DFT results

compound, space group, case, experimental value, theory, remark, result
ordered PbS0.5Se0.5, R-3m, -, "PbS0.5Se0.5 (alloy, Fm-3m): band gap = 0.33 eV (300 K)", PW91, -, calculated band gap Eg 0.57 eV
Nb2CSi, Pmc21, -, -, GGA-PBEsol, -, ΔHf -0.26 eV/atom
demicheleite-(I) (BiSI), Pnma, -3% uniaxial strain along [100], -, PET-OMAD-S+D3(BJ) (machine-learned potential), -, energy difference ΔE with respect to the unstrained lattice 3.492 meV/atom; uniaxial stress σ (positive in tension) -1.398 GPa
Hf2ZrSnS8, P2/m, +1.2% (001) biaxial strain, -, vdW-DF-cx, -, calculated band gap Eg 0.00 eV
NbZr2CN2, Immm, -, -, r2SCAN meta-GGA, -, average DOS within approximately ±0.2 eV of the Fermi level 0.330 states/eV per atom
Al6N2As3Sb, P3m1, -, -, PET-MAD-S 1.6 (machine-learned potential), -, lowest ω_opt(Γ) (< 0 if imaginary) 44.77 cm⁻¹
double perovskite Ba2NiWO6, -, -, -, PBE+U, -, net spin moment 0.20 Bohr magnetons per atom
TiW, Pm-3m, -1.2% [111] uniaxial strain, -, GGA-PBE, -, average DOS within approximately ±0.2 eV of the Fermi level 1.679 states/eV per atom; mean magnitude of the group velocity on the Fermi surface 4.426 10⁵ m/s; energy difference ΔE with respect to the unstrained lattice 1.163 meV/atom; uniaxial stress σ (positive in tension) -1.750 GPa
Mg2SnGeO6, R3, -, -, HSE06 hybrid DFT, -, calculated band gap Eg 4.66 eV
TaNbO2S2, Cm, +0.8% (100) biaxial strain, -, PBE+D3(BJ), -, average DOS within approximately ±0.2 eV of the Fermi level 0.428 states/eV per atom; energy difference ΔE with respect to the unstrained lattice 2.154 meV/atom; mean in-plane stress (negative in compression) 2.858 GPa
ordered Hf0.25Zr0.75O2, Amm2, "(001) in-plane biaxial strain of +1.5%, no out-of-plane cell relaxation", -, HSE06@PBE, -, calculated lowest direct band-gap energy E_dir 6.038 eV
BaB6, Pm-3m, +3% (111) biaxial strain, "unstrained BaB6 (CaB6 type, Pm-3m): density = 4.26 g/cm³; unstrained BaB6 (cubic, Pm-3m): a = 4.289 Å", GGA-PBEsol, -, a 4.312 angstrom; volumetric mass density 4.192 g/cm^3; mean NN distance 1.962 angstrom; d_min(B–first shell) 1.775 angstrom; distance from B to its farthest first-shell neighbor 1.806 angstrom; lattice strain perpendicular to the (111) planes -1.421 %
wurtzite ZnO, P6_3mc, -2% [11-20] uniaxial strain, unstrained ZnO (P63mc): band gap = 3.44 eV, GGA-PBEsol, -, calculated lowest direct band-gap energy E_dir 0.602 eV
Cr3NbN4, P4/mmm, using the Ti3NbN4 cell parameters, -, GGA-PBE, doubtful, average DOS within approximately ±0.2 eV of the Fermi level 0.910 states/eV per atom; largest atomic spin magnetic moment 2.165 μB
InGaScAlO6, R3, -, -, GGA-PBE, -, calculated lowest direct band-gap energy E_dir 3.218 eV
MgCdZn4O6, P2/m, +1.6% (001) biaxial strain, -, mBJ, -, calculated band gap Eg 2.45 eV